{"compound": "(010)-oriented Hg₃Cd₂Se₂Te₃ surface", "space_group": "#8", "system": "4.6 Å thin film", "method": "PBE+D4", "electron affinity [eV]": 3.52}
{"compound": "(010)-oriented WTiAsP surface", "space_group": "#44", "system": "6.6 Å thin film", "method": "PBEsol", "γ_surf [J/m²]": 2.38}
{"compound": "Sn₂Si₅", "space_group": "#160", "system": "Sb-for-Sn substitution (site 1 of 4), 1 in every 12 substituted", "method": "rVV10", "DOS within ~0.4 eV of EF [states/eV per atom]": 0.177}
{"compound": "AlGaO₃", "space_group": "#148", "method": "HSE06", "calculated widest DOS gap near the Fermi level EF [eV]": 5.961, "calculated energy gap between occupied and unoccupied states [eV]": 5.961, "measured": "AlGaO3 (alloy, R-3c): band gap 6.45 eV (film, XPS energy-loss onset)"}
{"compound": "Sn₂TiSe₆", "space_group": "#12", "method": "PBE+D3(BJ)", "unit-cell parameter a [Å]": 13.28, "b [Å]": 3.740, "unit-cell parameter c [Å]": 8.921, "density [g/cc]": 5.825, "mean distance to the closest neighbouring atom [Å]": 2.639, "β (conventional cell) [deg]": 102.4}
{"compound": "SnGe₂N₄", "space_group": "#122", "method": "PBEsol", "remark": "doubtful", "average high-frequency dielectric constant": 6.577, "static refractive index n(0) averaged over directions": 2.564}
{"compound": "Laves phase Bi₂K", "method": "PBEsol", "remark": "doubtful: the k-mesh, or the interpolation on it, may be too coarse", "DOS within ~0.4 eV of EF [states/eV per atom]": 0.327}
{"compound": "Ga₃InS₆", "space_group": "#146", "system": "neutral In interstitial, 30 atoms per supercell, pure elements as reference", "method": "PBE", "remark": "doubtful", "defect formation energy [eV]": 1.26}
{"compound": "MoSeTe", "space_group": "#156", "system": "two-dimensional structure, 4 layers thick", "method": "LDA", "remark": "doubtful", "ionization energy [eV]": 5.57}
{"compound": "Cr₃W₂Ta₃N₄", "space_group": "#99", "method": "PBE", "unit-cell parameter a [Å]": 3.026, "unit-cell parameter c [Å]": 15.01}
{"compound": "Mg₂Ge₂As₃P", "space_group": "#5", "method": "SevenNet-0 (machine-learned potential)", "isotropic shear modulus μ (Hill approximation) [GPa]": 16.04, "VRH-averaged elastic modulus E [GPa]": 43.60, "frequency of the highest optical mode at Γ in the computed cell [cm^-1]": 342.4, "energy relative to the composition-weighted average of MgGeP₂ and MgGeAs₂ in their I4̄2d forms [meV/atom]": -5.540, "ν (Hill average)": 0.359, "polycrystalline P-wave velocity [km/s]": 4.399}
{"compound": "SiO₂", "system": "thin (010)-oriented layer, ≈9 Å thick, O → Se substitution at the outermost O sites", "method": "HSE06", "electron affinity [eV]": 4.59}
{"compound": "trigonal Te", "space_group": "#152", "system": "neutral Li interstitial, supercell size: 27 atoms", "method": "PBE+D3(BJ)", "greatest distance moved by any host atom [Å]": 0.198}
{"compound": "auricupride (Cu₃Au)", "system": "neutral Cu vacancy defect, Cu-rich environment, 32 atoms per supercell", "method": "r2SCAN", "remark": "doubtful: it includes the strain energy of another functional's geometry", "defect formation energy [eV]": 0.66}
{"compound": "SrBa₂O₃", "space_group": "#164", "system": "neutral Cu interstitial, supercell size: 24 atoms", "method": "PBE+D4+U", "remark": "doubtful", "total spin magnetic moment of the cell [Bohr magnetons]": 0.091, "largest atomic spin magnetic moment [Bohr magnetons]": 0.005}
{"compound": "Mn₃Ta₃Sb₂", "space_group": "#25", "method": "PBE", "magnetic moment per atom [μB per atom]": 0.69}
{"compound": "HfO₂", "system": "thin (100)-oriented layer, ≈8 Å thick, O → S substitution at the outermost O sites", "method": "HSE06@PBE", "electron affinity [eV]": 4.57}
{"compound": "GeSnSiN₄", "space_group": "#24", "method": "GLLB-SC", "me* [mₑ]": 0.26}
{"compound": "(112̄0)-oriented Al₂CS surface", "space_group": "#160", "system": "8.6 Å thin film", "method": "PBEsol", "electron affinity [eV]": 4.08}
{"compound": "(100)-oriented Ge₃Si₂C surface", "space_group": "#44", "system": "3.6 Å thin film", "method": "PBEsol", "electron affinity [eV]": 4.39}
{"compound": "Al₃Ga₂AsSb₄", "space_group": "#8", "system": "neutral Sb vacancy defect (site 2 of 4), 30 atoms per supercell, pure elements as reference", "method": "PBEsol+D3", "remark": "doubtful: it includes the strain energy of another functional's geometry", "defect formation energy [eV]": 2.96}
{"compound": "(112̄0)-oriented LaNaO₂ surface", "space_group": "#166", "system": "5.4 Å thin film", "method": "r2SCAN", "electron affinity [eV]": 1.19}
{"compound": "galena (PbS)", "system": "(001)-oriented surface, 8.9 Å thin film", "method": "PBEsol", "ionization energy [eV]": 4.43, "measured": "PbS (Fm-3m): ionisation energy 5 eV (photoemission threshold)"}
{"compound": "Mg₂Li", "space_group": "#164", "system": "Pb-for-Mg substitution (next to 12 Mg), 1 in every 16 substituted", "method": "r²SCAN+D3(BJ)", "remark": "doubtful", "DOS within ~0.4 eV of EF [states/eV per atom]": 0.361}